{"formula": "monoclinic wolframite-type WCuO4", "case": "+2% biaxial strain parallel to (010)", "xc": "r²SCAN", "remark": "not the ground state", "calculated band gap [eV]": 0.7, "expt.": "WCuO4 (phase not stated): band gap 2.3 eV (approximate, n-type)"}
{"formula": "ZnLaSi", "sg": "P6_3/mmc, no. 194", "xc": "HISS", "calculated band gap [eV]": 0.0}
{"formula": "MgCd5S4Te2", "sg": "P1", "xc": "r²SCAN", "calculated band gap [eV]": 1.2}
{"formula": "CuHg2ScTe4", "sg": "Cm", "xc": "r²SCAN", "calculated band gap [eV]": 0.6}
{"formula": "Zn2Mg2Hg3Se7", "sg": "P1, no. 1", "xc": "DD-r²SCANH", "calculated band gap [eV]": 1.7}
{"formula": "CdS", "sg": "R3m, no. 160", "case": "+2.25% biaxial strain parallel to (0001)", "xc": "DD-RSH-CAM", "calculated band gap [eV]": 2.5, "expt.": "unstrained CdS (phase not stated): band gap 2.42 eV (direct, bulk)"}
{"formula": "ZnHg2MgS4", "sg": "P3m1, no. 156", "xc": "vdW-DF-cx", "calculated band gap [eV]": 0.3}
{"formula": "GeBi4STe6", "sg": "P-3m1, no. 164", "xc": "r²SCAN+rVV10", "calculated band gap [eV]": 0.6}
{"formula": "ZrTi3C2As2", "sg": "P3m1, no. 156", "case": "in the unit cell of Ti3TaC2As2", "xc": "HSE", "calculated band gap [eV]": 0.0}
{"formula": "Al2Au2ZrHf", "sg": "Amm2, no. 38", "xc": "HSE", "calculated band gap [eV]": 0.0}
{"formula": "In2MgSe4", "sg": "I-4, no. 82", "xc": "r²SCAN50", "calculated band gap [eV]": 4.6}
{"formula": "PbTlI3", "sg": "I4/mcm, no. 140", "xc": "DD-r²SCANH", "calculated band gap [eV]": 2.7, "expt.": "PbTlI3 (Cmcm): band gap 2.23 eV (powder, 295 K, diffuse reflectance)"}
{"formula": "RuAl2", "sg": "Fddd", "xc": "GGA-PBEsol", "remark": "doubtful: the gap is so narrow that the bands may be crossed or inverted", "calculated band gap [eV]": 0.1, "expt.": "band gap 0.3 eV (polycrystal, 95% dense, Arrhenius fit of resistivity above 500 K)"}
{"formula": "ZnCdMg2Se4", "sg": "Amm2, no. 38", "xc": "RS-DDH", "calculated band gap [eV]": 2.9}
{"formula": "PbGe2Si5", "sg": "R3m, no. 160", "xc": "HSE", "calculated band gap [eV]": 0.0}
{"formula": "BiLi2NaBr6", "sg": "R-3, no. 148", "xc": "HISS+SOC", "calculated band gap [eV]": 3.5}
{"formula": "TiSrO3", "sg": "R3c, no. 161", "xc": "GW (G₀W₀@HSE06)", "calculated band gap [eV]": 4.0, "expt.": "TiSrO3 (cubic perovskite): band gap 3.25 eV (indirect)"}
{"formula": "CuPN2", "sg": "I-42d", "case": "-0.8% biaxial strain in the (110) plane", "xc": "HSE", "calculated band gap [eV]": 3.3}
{"formula": "Ga2PN", "sg": "P4/mmm", "xc": "vdW-DF-cx", "calculated band gap [eV]": 0.0}
{"formula": "SnCdCu2STe3", "sg": "Cm, no. 8", "case": "at a pressure of 1.5 GPa", "xc": "HISS+SOC", "calculated band gap [eV]": 1.1}
{"formula": "Ba3Sc4O9", "sg": "R-3", "xc": "EV93", "calculated band gap [eV]": 3.9}
{"formula": "MgPt2Sc3", "sg": "P4/mmm, no. 123", "xc": "HSE", "calculated band gap [eV]": 0.0}
{"formula": "SnGe5S2Te4", "sg": "Cm, no. 8", "case": "uniaxial [100] strain of +2%, laterally clamped", "xc": "LDA", "calculated band gap [eV]": 0.4}
{"formula": "Zn2Cu4Y", "sg": "I4/mmm, no. 139", "case": "+2.25% biaxial strain parallel to (001)", "xc": "HSE", "calculated band gap [eV]": 0.0}